- ordered Ta0.2Nb0.8N (Amm2), +1.5% biaxial strain in the (001) plane: PET-OMat-S (machine-learned potential) volume 11.3 Å³/atom
- MnP-type palladium monosilicide (Pnma), at 1.5 GPa: PET-OMAD-S (machine-learned potential) volume 14.4 Å³/atom; vs expt.: PdSi (Pnma) at ambient pressure: volume 14.65 Å³/atom (diffraction)
- Ba2ZrTiO6 (P4mm): GGA-PBE density 5.947 g/cm³, mean distance to the nearest neighbour 2.153 Å, lattice constant a 5.797 Å, lattice constant c 4.235 Å, mean distance from the Ba site to its 4 nearest neighbours 2.875 Å
- FeCo2 (P-6m2), at 12 GPa: DFT-LDA density of states within about 0.2 eV of the Fermi level 1.534 states/eV per atom, spin polarisation near the Fermi level 6.36 %, largest spin moment on one atom 1.331 μB
- Ga4N3Sb (P3m1), at 2 GPa: r2SCAN meta-GGA lattice constant a 3.157 Å, lattice constant c 13.93 Å, density 6.113 g/cm³, mean distance to the nearest neighbour 2.038 Å
- MgLa (Pm-3m), on the lattice of MgY: GGA-PBEsol (remark: without LO-TO splitting) top optical phonon 237 cm-1
- LiBi2NbO6 (Pm), +2% biaxial strain in the (010) plane: GGA-PBEsol (remark: doubtful) mean electron mass 0.83 m_e
- Hf2SnGeO8 (Cm): PBEsol+U mean electron mass 0.45 m_e
- Na4PNF2 (P3m1), at 9 GPa: GGA-PBE lattice constant a 3.597 Å, lattice constant c 9.799 Å, density 2.646 g/cm³, mean distance to the nearest neighbour 2.135 Å, shortest distance from Na to its first shell of neighbours 2.077 Å, longest distance from Na to its first shell of neighbours 2.410 Å
- TiS2 (titanium disulphide) (P-3m1): DFT-LDA (remark: without LO-TO splitting) top optical phonon 389 cm-1
- YAl4BN6 (P3m1): SevenNet-0 (machine-learned potential) lowest optical phonon at the zone centre (negative if imaginary) 24.25 cm⁻¹
- NiAs-type niobium(II) sulfide: DFT-LDA (remark: doubtful: it includes the strain energy of another functional's geometry) energy relative to the P-6m2 structure 375.1 meV/atom
- ordered Mg0.5Zn0.5O (P3m1): PBE+D3(BJ) volume 12.0 Å³/atom
- MgCdSn2O6 (R3): PBEsol+D3(BJ) (remark: doubtful: it includes the strain energy of another functional's geometry) energy of formation -1.89 eV/atom
- Cd3Hg3Zn2Se8 (Cmm2), +0.8% biaxial strain in the (001) plane: Stillinger-Weber (force field) energy relative to the unstrained cell 0.857 meV/atom, mean in-plane stress, positive in tension 0.649 GPa
- ZrSiC2 (P63mc): HSE06@PBE calculated band gap 1.34 eV